When claudetite (As2O3) (P21/c) is calculated with PBE+D3(BJ), the cell parameter a is 4.529 Å, the b-axis length is 12.80 Å, the c-axis length is 6.740 Å, the density is 4.204 g cm⁻³, the mean distance to the closest neighbouring atom is 1.820 Å and the angle β between the conventional lattice vectors a and c is 126.9 deg. In experiments on it, a = 4.546, b = 13.001 Å (X-ray diffraction, on the paper's own axes) and the density is 4020 kg/m³ (monoclinic (claudetite II)).